Computed values

Within GGA-PBEsol, InGa4As2Sb3 [I-4m2] ((001)-plane biaxial strain: +2.4%) is found to have an average in-plane stress (σ_xx + σ_yy)/2 (tensile > 0) of 1.795 GPa.
CdHgTe2 [P3m1] (+2.4% axial strain along [1-100] at fixed cross-section) was studied in Stillinger-Weber (force field), where its total energy per atom referenced to zero strain equals 3.975 meV atom⁻¹ and its uniaxial stress (tension positive) equals 1.536 GPa.
Sr3Al3Si2TaO14 [P321] was studied in SevenNet-l3i5+D3(BJ) (machine-learned potential), where its lowest ω_opt(Γ) (< 0 if imaginary) equals 80.47 1/cm.
Within r²SCAN, orthorhombic perovskite NaZnF3 ((001)-plane biaxial strain: +3%) is found to have a cell volume per atom of 11.9 Å³ per atom. Experiment gives unstrained NaZnF3 (Pnma) a volume of 11.72 Å³/atom (293 K, diffraction).
L10 NiCu [P4/mmm] (+4.5% biaxial strain in the (100) plane) was studied in GGA-PBEsol, where its avg. Fermi velocity v_F equals 2.685 10⁵ m/s, its total energy per atom referenced to zero strain equals 44.13 meV atom⁻¹ and its average in-plane stress (σ_xx + σ_yy)/2 (tensile > 0) equals 13.87 GPa.
Within LDA, HfTiZr2O8 [P-42m] (-1% uniaxial strain along [001]) is found to have a cell volume per atom of 10.4 Å³ per atom.
Within MACE-MPA-0 (machine-learned potential), ZnTiO3 [C2/m] is found to have a K_0 of 110 GPa.
Within LDA, BiTeCl [P6_3mc] ((0001)-plane biaxial strain: +2%) is found to have a cell volume per atom of 30.9 Å³ per atom.
Sc3Al2N5 [Immm] ([100], [001] shear strain component = +3%) was studied in LDA, where its CBM effective mass equals 0.34 m₀.
Within GFN1-xTB (tight binding), GeSi14C [P3m1] is found to have a DOS near E_F (about ±0.4 eV) of 0.094 states/eV per atom.
Bi2Sb2S3Se3 [R3m] was studied in PBE+D3(BJ) (remark: without LO-TO splitting), where its highest optical phonon frequency at Γ equals 258 1/cm.
Within GGA-PBE, TiWO4 [Cmmm] (+2.4% biaxial strain in the (001) plane, other dimensions held) is found to have a DOS near E_F (about ±0.2 eV) of 0.658 states/eV per atom and an average in-plane stress (σ_xx + σ_yy)/2 (tensile > 0) of 11.30 GPa.
AlB2Sb3 [P-6m2] was studied in MACE-MPA-0 (machine-learned potential) (remark: doubtful: it includes the strain energy of another functional's geometry), where its heat of formation equals 0.48 eV per atom.
Within GGA-PBE, PdNi3Ge2Si2 [Pm] ((001)-plane biaxial strain: +1%) is found to have a unit-cell parameter a of 5.448 angstrom, a lattice constant b of 3.480 angstrom, a lattice constant c of 5.843 angstrom, a density ρ of 7.255 g/cm^3, a ⟨d_NN⟩ of 2.353 angstrom and a minimum distance from Ge to its nearest neighbors of 2.329 angstrom.
WRu [P-6m2] was studied in GGA-PBEsol, where its DOS near E_F (about ±0.2 eV) equals 0.791 states/eV per atom, its avg. Fermi velocity v_F equals 5.152 10⁵ m/s, its Hill shear modulus equals 132.4 GPa, its aggregate Young's modulus Y (VRH) equals 349.8 GPa, its elastic stiffness c11 equals 506.9 GPa and its elastic stiffness c12 equals 278.8 GPa.
L12 Fe3Ga [Pm-3m] (-2.4% uniaxial strain along [001], other dimensions held) was studied in GGA-PBE, where its DOS near E_F (about ±0.2 eV) equals 0.482 states/eV per atom, its spin polarisation near the Fermi level equals -20.57 %, its highest spin moment of any atom equals 2.386 Bohr magnetons, its total energy per atom referenced to zero strain equals 4.497 meV atom⁻¹ and its uniaxial stress (tension positive) equals -4.844 GPa. When unstrained Fe3Ga (Fm-3m) is measured, the ordered moment is 1.5 μB (for Fe, 298 K, site A).
Ge2SeCTe5 [P3m1] was studied in rVV10, where its computed band gap equals 0.00 eV.
Within GGA-PBE, cubic BaTiO3 [Pm-3m] (-2.4% axial strain along [110] at fixed cross-section) is found to have a total energy per atom referenced to zero strain of 8.002 meV atom⁻¹ and a uniaxial stress (tension positive) of -8.166 GPa.
Within r²SCAN, HfCrN2 [P-6] (remark: not the ground state; doubtful) is found to have a heat of formation of -1.00 eV per atom.
Ti5HfCN5 [Cm] was studied in PET-MAD-S 1.6 (machine-learned potential), where its Hill shear modulus equals 157.5 GPa, its aggregate Young's modulus Y (VRH) equals 389.9 GPa, its Hill-averaged Poisson ratio equals 0.238, its isotropic aggregate V_P equals 8.163 km s⁻¹, its isotropic aggregate V_S equals 4.785 km s⁻¹ and its θ_D from elastic constants equals 731.7 K.
Within optB88-vdW, Ba2ScNbO6 [P4/mmm] ((001)-plane biaxial strain: -1%) is found to have a computed minimum vertical band gap of 0.667 eV.
Within GGA-PBEsol, Zn3SSe2 [I-4m2] (under uniaxial strain of -1% in the [001] direction) is found to have an avg. transverse strain ε_T of 0.382 %.
Within GGA-PBE, Ba2SnTiO6 [Fm-3m] (-1% biaxial strain in the (001) plane) (remark: without LO-TO splitting) is found to have a highest optical phonon frequency at Γ of 735 1/cm.
Within LAK, Pb3SnTi2O9 [P4mm] (remark: doubtful: it includes the strain energy of another functional's geometry) is found to have a heat of formation of -2.35 eV per atom.
Sc2O2Se [I4/mmm] was studied in LDA, where its Hill shear modulus equals 41.34 GPa, its aggregate Young's modulus Y (VRH) equals 110.6 GPa, its elastic stiffness c11 equals 254.8 GPa, its elastic stiffness c12 equals 69.27 GPa and its elastic stiffness c13 equals 47.76 GPa.
An isolated sheet of ZrTiS2Se2 (+0.5% uniaxial strain along the shortest lattice vector) was studied in GGA-PBEsol, where its resulting in-plane strain in the transverse direction equals -0.091 %.
BaSrZr2O6 [P4/mmm] was studied in GGA-PBEsol, where its elastic stiffness c33 equals 333.8 GPa, its elastic stiffness c44 equals 77.05 GPa, its Hill-averaged Poisson ratio equals 0.257, its isotropic aggregate V_P equals 7.069 km s⁻¹, its isotropic aggregate V_S equals 4.043 km s⁻¹ and its θ_D from elastic constants equals 550.1 K.
Al2PAs [P3m1] was studied in HSE06@PBE, where its computed band gap equals 2.28 eV.
AlBNSb [P3m1] (lattice fixed to that of AlBNAs) was studied in LDA, where its DOS near E_F (about ±0.2 eV) equals 0.273 states/eV per atom.
Co2PdNi4 [R-3m] ((0001)-plane biaxial strain: +2.4%) was studied in GGA-PBE, where its unit-cell parameter a equals 2.615 angstrom, its lattice constant c equals 42.70 angstrom, its density ρ equals 9.039 g/cm^3, its ⟨d_NN⟩ equals 2.489 angstrom, its minimum distance from Co to its nearest neighbors equals 2.460 angstrom and its largest Co–ligand distance in the first coordination shell equals 2.665 angstrom.
Within LDA, Pt2Pd2GeV [Pmmm] (remark: doubtful: it includes the strain energy of another functional's geometry) is found to have a heat of formation of -0.18 eV per atom.
Within PBE+D3(BJ), 1T-HfSe2 [P-3m1] is found to have a unit-cell parameter a of 3.717 angstrom, a lattice constant c of 6.087 angstrom, a density ρ of 7.668 g/cm^3 and a ⟨d_NN⟩ of 2.669 angstrom. Experiment gives it a = 3.76 Å (1T, single crystal, 20 K, electron diffraction in EELS spectrometer) and a density of 7.46 g/cm³.